DFT results

- wurtzite BP: HSE06 calculated lowest direct bandgap 3.643 eV [experiment: BP (F-43m): smallest direct gap 4.25 eV (film, photo- and electroreflectance)]
- β′-CdAg, at 1.5 GPa: WC (remark: without LO-TO splitting) highest Γ-point phonon frequency 143 1/cm
- trigonal K₂Sb₂Al₂O₇ in P-3m1, trigonal: HSE06 calculated lowest direct bandgap 4.750 eV
- 3R-RhCuO₂: AM05 reciprocal of the direction-averaged inverse hole effective mass 1.947 m₀